DFT results

r2SCAN predicts that CsCl-type FeTi has a DOS within ~0.4 eV of E_F of 0.260 states/eV per atom. PBEsol predicts that a lithium-on-lead substitution (Li_Pb) in galena (PbS) (Fm-3m) (1 in 16) has a lattice parameter a of 5.854 angstrom, an avg. dopant–NN distance (6 neighbors) of 2.851 angstrom and a relative change in volume per atom of -2.428 %. MACE-MPA-0 (machine-learned potential) predicts that a neutral vacant hafnium site (Vac_Hf) (4-fold site) in Hf3Ge2 (P4/mbm) (30-atom cell, Ge-rich) has a formation energy E_f of 1.4 eV. PBE gives the (100) SnSi2C3 surface (Imm2) (8.1 Å film) a mean NN distance of 1.893 angstrom, a z_max − z_min of the slab's atomic positions of 6.682 angstrom and a smallest interatomic separation of 1.782 angstrom. PBE+D3(BJ) gives a two-dimensional crystal of TiNiCl6 (R3) (1 layer) an energy of cleavage of 0.2 J m⁻². PET-MAD-S 1.6+D3(BJ) (machine-learned potential) predicts that the (11-20) SnRbCsF6 surface (P3m1) (6.2 Å film) has a surface energy per unit area of 0.4 J m⁻². PBE0 predicts that γ-InSe (R3m) has a computed bandgap energy of 1.5 eV. When InSe (R3m) is measured, the band gap is 1.25 eV (γ, single crystal, 298 K, PL peak energy, exfoliated multilayer flake about 20 nm thick, photoluminescence). MACE-MPA-0 (machine-learned potential) predicts that FeSc2S4 (Fd-3m) has a formation energy per atom of -1.4 eV per atom. RPBE gives the (100) NbGaO4 surface (C2/m) (6.0 Å film) an ionisation energy of 7.4 eV. PBE predicts that the (010) Ag2Se surface (Cmcm) (11.6 Å film) has a computed bandgap energy of 0.9 eV. Experimentally, bulk Ag2Se (β, orthorhombic, P212121) has a band gap of 0.15 eV (bulk). r²SCAN+D3(BJ) predicts that a two-dimensional crystal of LiOH (P4/nmm) (3 layers) has an ionisation energy of 5.2 eV. PET-OMAD-S (machine-learned potential) predicts that the (001) surface of rock-salt InN (Fm-3m) (9.4 Å film) has a surface energy per unit area of 0.8 J m⁻². AM05 predicts that a silicon-on-aluminum substitution (Si_Al) in AlCuTe2 (I-42d) (1 in 8) (remark: doubtful: it includes the strain energy of another functional's geometry) has a substitution energy E_sub of 1.8 eV. PBE gives rosiaite (PbSb2O6) a volume per atom of 15 Å³/atom. Measurements on it find a volume of 14.49 Å³/atom (diffraction). PBEsol gives a neutral In vacancy (next to 1 As and 3 P) in In2AlP2As (P3m1) (24-atom cell, from the pure elements) (remark: doubtful: it includes the strain energy of another functional's geometry) a formation energy E_f of 3.6 eV. PBEsol predicts that the (110) TaTiC2 surface (P4/mmm) (8.8 Å film) has a computed bandgap energy of 0.0 eV. EAM (force field) gives Au7Pd (Fm-3m) a ΔE_mix vs. Fm-3m Au and Fm-3m Pd of -13.70 meV per atom, a ν_VRH of 0.416, an aggregate compressional wave velocity V_P of 3.382 km s⁻¹, a v_t (polycrystal) of 1.285 km s⁻¹ and a Debye temperature from elastic wave velocities of 169.8 K. PBEsol predicts that the (11-20) In2AgNiPd surface (P3m1) (4.4 Å film) has a computed bandgap energy of 0.0 eV. PET-MAD-S 1.6 (machine-learned potential) gives Nb3TaAs3P (P1) a formation energy per atom of -0.8 eV per atom. PBE gives the (110) surface of rock-salt LaSe (Fm-3m) (8.5 Å film) (remark: doubtful: it includes the strain energy of another functional's geometry) a surface energy per unit area of 0.9 J m⁻². LDA gives L12 FeNi3 (Pm-3m) (remark: doubtful) a DOS within ~0.4 eV of E_F of 0.973 states/eV per atom. HSE06 gives a sheet of SnSSe (P3m1) (4 layers) a computed bandgap energy of 1.4 eV. As measured, SnSSe (alloy, P-3m1) has a band gap of 1.59 eV (nanostructure, diffuse reflectance). PET-OMat-S (machine-learned potential) gives a neutral vacant germanium site (Vac_Ge) (site 2 of 3) in ordered Ge1.5Si1.5N4 (Pm) (28-atom cell, from the pure elements) a formation energy E_f of 8.8 eV. LDA gives a sheet of Pb2Ge6S3Se5 (remark: doubtful: the k-points may have missed a band edge, or a crossing of bands) an electron affinity (EA) of 3.8 eV. rev-vdW-DF2 predicts that PtSnSe4 (C2/m) has a volume per atom of 24 Å³/atom. PBEsol gives neutral interstitial oxygen (O_i) in rutile-type CrO2 (24-atom cell) a largest displacement magnitude among host-lattice atoms of 0.522 angstrom. revPBE gives a sheet of SnGe3S4 a mixing enthalpy ΔH_mix with respect to GeS and SnS in the same 2D structure of 5.466 meV per atom. rev-vdW-DF2 gives a sheet of Hf2SSe2Te (Pm) (1 layer) a formation energy per atom of -1.2 eV per atom. LDA predicts that V3Al3N8 (R3) (remark: doubtful) has a computed widest gap in the density of states around E_F of 0.229 eV. WC gives the (010) ordered Mg0.25Zn0.75O surface (Amm2) (11.9 Å film) an ionisation energy of 6.0 eV. PBEsol+D3(BJ) gives a two-dimensional crystal of ordered As2S1.5Se1.5 (Cm) (1 layer) a computed bandgap energy of 0.9 eV. In the lab, bulk As2S1.5Se1.5 (amorphous) shows an optical gap of 2.0 eV. PBE predicts that the (100) CuZrTa surface (I4mm) (5.8 Å film) has an electron work function of 3.7 eV.